Computed values

## TaVSn2S6TeSe (P3m1)
vdW-DF-cx results
net magnetic moment: 0.10 μB per atom

## LiAuS (P6_3/mmc)
HSEsol results
calculated band gap: 0.21 eV

## CuO (P6_3mc)
TPSS results
density of states within about 0.2 eV of the Fermi level: 1.151 states/eV per atom
mean Fermi velocity: 2.215 10⁵ m/s

## Hg3Zn3STe5 (P3m1)
Stillinger-Weber (force field) results
elastic constant C44: 16.39 GPa
Poisson's ratio (Hill average): 0.349
longitudinal speed of sound in a polycrystal: 3.170 km/s
transverse speed of sound in a polycrystal: 1.525 km/s
elastic Debye temperature: 165.8 K

## α-GaPO4, pressurized to 16 GPa
HSEsol results
calculated smallest direct gap: 7.288 eV
expt.: GaPO4 (P3121) at ambient pressure: band gap 7.1 eV

## ZnPb3 (Fm-3m)
PBE results
volume: 28.8 Å³ per atom

## anatase-type ZrO2, (110) biaxial strain, ε = -2%
LDA results
energy relative to the unstrained cell: 5.990 meV/atom
mean in-plane stress, positive in tension: -3.463 GPa

## Nb6PbGe (P-6m2), cell parameters taken from V6PbGe
PBEsol results
mean distance to the nearest neighbour: 2.683 Å
mean distance from the Nb site to its 12 nearest neighbours: 2.733 Å

## ordered In0.5Ga0.5S0.5Te0.5 (Pm)
PBE results
lattice constant a: 6.115 Å
lattice constant b: 4.090 Å
lattice constant c: 9.932 Å
density: 4.603 g/cm³
mean distance to the nearest neighbour: 2.552 Å
β of the conventional cell: 91.33 °

## ordered Na0.5Li0.5FeP (P4mm), under biaxial strain of +1% in the (001) plane, other dimensions fixed
PBE results
density of states within about 0.2 eV of the Fermi level: 0.430 states/eV per atom

## ordered BaZr0.5Ti0.5O3 (Fm-3m), initialized in the R3m phase
SevenNet-0 (machine-learned potential) results
formation energy: -3.20 eV per atom

## ordered AlSb0.5As0.5 (P-4m2)
LDA results
remark: without LO-TO splitting
highest zone-center phonon frequency: 362 cm⁻¹